According to MACE-MPA-0 (machine-learned potential), the barium zirconium palladium antimonide BaZrPd$_{2}$Sb$_{2}$ (P-3m1, #164) has a Hill-averaged shear modulus G$_{H}$ of 26.26 GPa, a Young's modulus E in the Hill approximation of 68.34 GPa, an elastic stiffness coefficient c$_{11}$ of 119.7 GPa, an elastic stiffness coefficient c$_{12}$ of 48.90 GPa, an elastic stiffness coefficient c$_{13}$ of 32.20 GPa and an elastic stiffness coefficient c$_{33}$ of 72.43 GPa. According to r2SCAN meta-GGA, beta-PbO2 (P42/mnm) (-0.5% biaxial strain in the (110) plane) has an elastic strain energy of 1.028 meV per atom and a mean in-plane stress σ$_{∥}$ (positive = tensile) of -1.959 GPa. At the SevenNet-l3i5 (machine-learned potential) level, the Nb-Au-Zn compound NbAu$_{6}$Zn (P4/mmm, #123) shows a volume of 18 Å^3/atom. According to rVV10, Br$_{2}$Cl$_{2}$In$_{2}$Pb (C2/m, #12) (biaxially strained by -2.4% in the (001) plane) has an electron effective mass of 0.55 m_e. At the SevenNet-0 (machine-learned potential) level, Ag$_{6}$O$_{6}$Se (R-3, #148) (remark: doubtful: it relaxed to a cell whose proportions differ from the given one's by over 8%) shows a Hill-averaged shear modulus G$_{H}$ of 8.97 GPa, a Young's modulus E in the Hill approximation of 25.62 GPa, an elastic stiffness coefficient c$_{11}$ of 66.84 GPa, an elastic stiffness coefficient c$_{12}$ of 48.89 GPa, an elastic stiffness coefficient c$_{13}$ of 58.81 GPa and an elastic stiffness coefficient c$_{33}$ of 67.89 GPa. At the DFT (PBEsol) level, the Ce-Ni-Al-Sn compound CeNiAlSn$_{3}$ (Cmcm, #63) shows a calculated VBM–CBM gap of 0.0 eV. At the HSE06 hybrid DFT level, the V-Ru-Co-Ga compound VRuCoGa (P4mm, #99) shows a density of states within about 0.2 eV of the Fermi energy of 0.342 states/eV per atom, a spin polarization around the Fermi energy of 83.33 %, a Hill-averaged shear modulus G$_{H}$ of 97.51 GPa, a Young's modulus E in the Hill approximation of 249.0 GPa, an elastic stiffness coefficient c$_{11}$ of 308.8 GPa and an elastic stiffness coefficient c$_{12}$ of 141.6 GPa. At the DFT (PBEsol) level, the calcium manganese oxide Ca$_{2}$MnO$_{3}$ (Immm, #71) (remark: doubtful) shows a directional harmonic mean hole mass ⟨1/m$_{h}$*⟩⁻¹ of 6.341 m_e. According to r2SCAN meta-GGA, Ag3PSe4 (P-43m) has a crystal density of 5.519 g/cc, an average nearest-neighbor distance of 2.396 angstrom, a unit-cell edge length a of 5.865 angstrom and an avg. NN distance at the P site (4 neighbors) of 2.242 angstrom. According to r2SCAN+D3(BJ), C$_{4}$H$_{4}$O$_{2}$ (P2$_{1}$, #4) (biaxially strained by +3% in the (001) plane) has a calculated VBM–CBM gap of 3.9 eV. At the PET-OMat-S (machine-learned potential) level, Sr2Ir4InGe3 (P-4m2) shows a lowest ω$_{opt}$(Γ) (< 0 if imaginary) of 51.38 cm⁻¹. At the HISS level, CoCu$_{3}$Mo$_{4}$Nb$_{4}$Ti$_{4}$ (P-43m, #215) shows a net spin moment of 0.1 μ_B/atom. According to r2SCAN meta-GGA, the barium cadmium copper oxide BaCdCu$_{4}$O$_{6}$ (Pmm2, #25) has a density of states within about 0.4 eV of the Fermi energy of 0.296 states/eV per atom. At the r2SCAN meta-GGA level, purple plague (gold dialuminide) (biaxially strained by +2% in the (111) plane) shows a unit-cell edge length a of 6.054 angstrom, a crystal density of 7.516 g/cc, an average nearest-neighbor distance of 2.598 angstrom, a shortest Au–neighbor distance in the first coordination shell of 2.598 angstrom, a d$_{max}$ from Au to its first coordination shell of 2.630 angstrom and a perpendicular strain ε$_{⊥}$ along the (111) normal of -1.575 %. When unstrained AuAl2 (C1 (fluorite or antifluorite type), Fm-3m) is measured, a = 5.99 Å. When unstrained AuAl2 (fcc, Fm-3m) is measured, the density is 7.71 g/cm³ (X-ray density from lattice constant). According to r2SCAN meta-GGA, AsMnOSc (P4/nmm, #129) (AFM ↑↓↑↓) has a largest atomic spin magnetic moment of 3.399 μ_B. At the DFT-LDA level, ordered GaTe$_{0.5}$Se$_{0.5}$ (P6$_{3}$mc, #186) shows a formation enthalpy of -0.4 eV/atom. At the PET-OMat-S (machine-learned potential) level, the calcium yttrium iron oxide CaYFe$_{2}$O$_{5}$ (P4/mmm, #123) shows a lowest ω$_{opt}$(Γ) (< 0 if imaginary) of -134.5 cm⁻¹. At the SevenNet-l3i5 (machine-learned potential) level, the rubidium vanadium bromide Rb$_{2}$VBr$_{5}$ (I4mm, #107) (-2.4% [001] uniaxial strain, lateral dimensions fixed) shows an elastic strain energy of 0.975 meV per atom and a uniaxial stress (tension positive) of -0.347 GPa. According to DFT (PBEsol), the potassium tantalum bromide K$_{2}$TaBr$_{6}$ (Fm-3m, #225) (biaxially strained by +0.75% in the (001) plane) has a volume of 31 Å^3/atom. According to DFT-LDA, the copper tin telluride CuSn$_{2}$Te$_{3}$ (Immm, #71) (+3.6% [100] uniaxial strain, lateral dimensions fixed) has a density of states within about 0.2 eV of the Fermi energy of 0.452 states/eV per atom. At the DD-r2SCANH level, SrPbZn2Cl8 (I-4, no. 82) shows a calculated minimum direct band gap of 6.660 eV and a median optical transition energy E$_{med}$ of 11.22 eV. At the r2SCAN meta-GGA level, the zirconium nitride Zr$_{3}$N (P6$_{3}$22, #182) shows a bulk modulus B of 142 GPa. At the DFT (PBEsol) level, Cd$_{3}$HgS$_{2}$Te$_{2}$ (R3m, #160) shows an elastic stiffness coefficient c$_{44}$ of 12.12 GPa, a Voigt-Reuss-Hill Poisson ratio ν$_{VRH}$ of 0.364, a v$_{L}$ (polycrystal) of 3.338 km/s, a transverse acoustic velocity v$_{T}$ in polycrystalline form of 1.544 km/s and an elastic Debye temperature θ$_{D}$ of 167.8 K. At the DFT-LDA level, SrRh2O6 (P-31m) shows a largest atomic spin magnetic moment of 0.000 μ_B. At the r2SCAN meta-GGA level, O$_{5}$Os$_{2}$P (I4$_{1}$/amd, #141) (remark: doubtful) shows an optical reflectance for 589 nm light of 20.46 % and a n(589 nm) of 2.507. According to BEEF-vdW, Hg$_{3}$Mg$_{2}$Si$_{4}$Sr$_{2}$Zn (P1, #1) (Cm ordering, 39% unlike pairs) has a density of states within about 0.4 eV of the Fermi energy of 0.192 states/eV per atom. At the r2SCAN meta-GGA level, Ag$_{2}$GeS$_{3}$ (Cmc2$_{1}$, #36) (biaxially strained by +0.8% in the (100) plane) shows a volume of 22 Å^3/atom. When unstrained Ag2GeS3 (Cmc21) is measured, the volume is 22.06 Å³/atom (diffraction). At the DFT (PBEsol) level, Nb$_{2}$O$_{5}$ (diniobium pentoxide) (Pmma, #51) (biaxially strained by +1% in the (001) plane) shows a directional harmonic mean hole mass ⟨1/m$_{h}$*⟩⁻¹ of 1.777 m_e, an elastic strain energy of 3.011 meV per atom and a mean in-plane stress σ$_{∥}$ (positive = tensile) of 4.213 GPa. At the PET-OMAD-S+D3(BJ) (machine-learned potential) level, ordered Cd$_{0.25}$Hg$_{0.75}$S (R3m, #160) (under uniaxial strain of +0.8% in the [1-100] direction) shows a volume of 24 Å^3/atom. At the HSE06 hybrid DFT level, Na2TlCl5 (I4mm) shows a strong optical absorption onset E$_{onset}$ at 10 μm⁻¹ of 4.342 eV, an optical reflectance for 589 nm light of 4.305 %, a n(589 nm) of 1.524, an extinction coefficient k at 589 nm of 0.000, a n(193 nm) of 1.468 and an extinction coefficient k at 193 nm of 0.853. According to DFT (PBEsol), Cd2Pb2SeTe3 (Amm2) has an electron effective mass of 0.26 m_e. At the DFT (PBEsol) level, the hafnium vanadium tungsten oxide HfV$_{2}$WO$_{10}$ (P4, #75) (at p = 10 GPa) (remark: doubtful) shows an electron effective mass of 1.38 m_e.